DFT results

Task: estimate the SevenNet-l3i5 (machine-learned potential) result for Cd3Zn2Te5 (space group R3m).
Answer: GH 14.29 GPa, VRH-averaged elastic modulus E 37.99 GPa, elastic stiffness c11 59.56 GPa, elastic stiffness c12 27.33 GPa, elastic stiffness c13 23.11 GPa and elastic stiffness c33 67.70 GPa

Q: What does DFT (r2SCAN) give for intermetallic YPd₂Al₃ (space group P6/mmm, hexagonal)?
A: The elastic stiffness c33 is 257.9 GPa, the elastic stiffness c44 is 72.57 GPa, the Voigt-Reuss-Hill Poisson ratio ν_VRH is 0.259, the longitudinal wave speed cL in a polycrystal is 6.012 km s⁻¹, the aggregate shear-wave velocity VS is 3.427 km s⁻¹ and the elastic-constant Debye temperature TD is 437.4 K.

Task: estimate the MACE-MPA-0 (machine-learned potential) result for TlAlPAs (space group Cm).
Answer: V/N 25.4 Å3/atom

Q: What does TASK give for SO2 (space group Aea2)?
A: The median photon energy of the optical transitions is 11.06 eV.

Task: estimate the vdW-DF-C09 result for BaTiO3 (space group Amm2) (+1.5% shear strain between [010] and [100]).
Answer: effective mass of electrons 0.66 m_e
As measured, unstrained BaTiO3 (phase not stated) has an electron mass of 10 m_e (smallest effective mass, slightly oxygen-deficient).

Q: What does BEEF-vdW give for scandium indium tin selenide (Sc₃In₃SnSe₈) (space group R3̄m, rhombohedral)?
A: The density of states N(E) averaged over approximately EF ± 0.4 eV is 0.167 states/eV per atom.

Q: What does hybrid DFT (HSE06) give for Ba₂Ag₂ZnO₂S₂ (space group I4/mmm, tetragonal)?
A: The ΔHf is -1.50 eV per atom.

Task: estimate the LAK result for intermetallic AuInSn (space group P4mm, tetragonal) (4 GPa).
Answer: density of states N(E) averaged over approximately EF ± 0.2 eV 0.392 states/eV per atom

Q: What does DFT (r2SCAN) give for intermetallic ZrAgSn (space group I4/mmm, tetragonal)?
A: The density of states N(E) averaged over approximately EF ± 0.2 eV is 0.298 states/eV per atom.

Task: estimate the B1WC result for barium titanium oxide (BaTi₂O₅) (space group Pnma, orthorhombic).
Answer: calculated VBM–CBM gap 4.28 eV
When BaTi2O5 (C2) is measured, the band gap is 3.4 eV (single crystal, optical absorption edge).

Task: estimate the DFT (r2SCAN) result for sodium barium iron nitride (NaBa₂Fe₂N₃) (space group C2/c, monoclinic).
Answer: ΔHf -0.58 eV per atom

Q: What does r²SCAN+rVV10 give for copper tin sulfide (CuSnS₃) (space group P2₁/m, monoclinic)?
A: The density of states N(E) averaged over approximately EF ± 0.2 eV is 0.307 states/eV per atom.

Q: What does SevenNet-0 (machine-learned potential) give for niobium nickel silicide (NbNiSi) (space group Imma, orthorhombic)?
A: The ΔHf is -0.63 eV per atom.

Q: What does DFT (PBEsol) give for Hf₂WC₂N (space group Imm2, orthorhombic)?
A: The ΔHf is -0.91 eV per atom.

Task: estimate the DFT (r2SCAN) result for sphalerite ZnSe (+2.4% [110]/[001] shear strain).
Answer: strain energy 1.684 meV/atom and shear stress component 0.993 GPa

Task: estimate the DFT (PBEsol) result for rubidium praseodymium selenide (RbPrSe₂) (space group R3̄m, rhombohedral) (biaxial ε∥ = +0.8%, (101̄0) plane).
Answer: V/N 32.0 Å3/atom
When unstrained RbPrSe2 (R-3m) is measured, the volume is 32.34 Å³/atom (153 K, diffraction).

Q: What does hybrid DFT (HSE06) give for Ge₅Si₁₀C (space group P3m1, trigonal) ((0001) biaxial strain, ε∥ = +2%, ε⊥ = 0)?
A: The density of states N(E) averaged over approximately EF ± 0.4 eV is 0.029 states/eV per atom.

Task: estimate the hybrid DFT (HSE06) result for intermetallic MnCo₆ (space group C2/m, monoclinic).
Answer: density of states N(E) averaged over approximately EF ± 0.2 eV 0.323 states/eV per atom, spin polarisation in the vicinity of the Fermi level -33.71 % and maximum atom-resolved spin moment 3.613 μB

Task: estimate the hybrid DFT (HSE06) result for nickel cobalt gallium oxide (Ni₂CoGaO₆) (space group R3, rhombohedral).
Answer: maximum atom-resolved spin moment 1.624 μB

Task: estimate the MACE-MPA-0 (machine-learned potential) result for intermetallic V₂Cu (space group Fmmm, orthorhombic).
Answer: V/N 12.8 Å3/atom

Q: What does DFT-LDA give for intermetallic Os₂Fe₄GaSn (space group Amm2, orthorhombic)?
A: The net spin moment is 1.11 μB per atom.

Q: What does rVV10 give for Xe (space group Im-3m) (at 4.5 GPa)?
A: The V/N is 41.0 Å3/atom.

Q: What does DFT-LDA give for Al₄NP₂As (space group Pmm2, orthorhombic)?
A: The V/N is 17.6 Å3/atom.

Q: What does DFT (r2SCAN) give for Ni3B2 (space group Immm) (-1% uniaxial strain along [001])?
A: The V/N is 8.4 Å3/atom.